monoclinic ordered Hf0.5Zr0.5TiNbN3 in No. 5 by DFT-PBEsol -> energy of formation -1.71 eV per atom
trigonal ordered Al2.5Ga0.5N2As in No. 157 by PBE+D3 -> energy of formation -0.73 eV per atom
cubic molybdenum nickel silicide MoNiSi in No. 216 by DFT-PBEsol -> energy of formation -0.01 eV per atom
silicon phosphide, isolated sheet by PBE+D3(BJ) (remark: doubtful: it includes the strain energy of another functional's geometry) -> energy of formation -0.08 eV per atom
HfTi3N2 in Amm2 by PET-OMAD-S (machine-learned potential) -> energy of formation -1.44 eV per atom
trigonal zirconium vanadium nitride Zr2VN3 in No. 164 by DFT-PBE (remark: doubtful: it includes the strain energy of another functional's geometry) -> energy of formation -1.42 eV per atom
ThAl3 in P63/mmc by DFT-PBEsol -> energy of formation -0.39 eV per atom [lab value: formation enthalpy -26.7 kcal/mol (298 K)]
4H-silicon carbide in No. 186 by DFT-r2SCAN (remark: doubtful: it includes the strain energy of another functional's geometry) -> energy of formation -0.36 eV per atom [lab value: formation enthalpy -66.6 kJ/mol (4H)]
Ag5PS4 in Cmc21 by DFT-r2SCAN -> energy of formation -0.16 eV per atom
CsKSiF6 in F-43m by LAK -> energy of formation -3.41 eV per atom
palladium platinum chloride PdPtCl4, isolated sheet by DFT-PBEsol -> energy of formation -0.47 eV per atom
MnP-type nickel monosilicide in No. 62 by vdW-DF-C09 (remark: doubtful: it includes the strain energy of another functional's geometry) -> energy of formation -0.52 eV per atom [lab value: formation enthalpy -89.9 kJ/mol (298 K)]
rhombohedral ordered Si0.5Ge2.5N4 in No. 166 by DFT-PBE -> energy of formation -0.10 eV per atom
δ′-dititanium nitride by DFT-PBEsol -> energy of formation -1.47 eV per atom [lab value: Ti2N (P42/mnm): formation enthalpy -397.4 kJ/mol, or -1.373 eV/atom (handbook value quoted as experimental)]
rhombohedral Mn2PtPdCo2Fe2 in No. 160 by r2SCAN+rVV10 (remark: doubtful: it includes the strain energy of another functional's geometry) -> energy of formation -0.11 eV per atom
Y4Bi3Sb in Pm-3m by DFT-r2SCAN -> energy of formation -1.21 eV per atom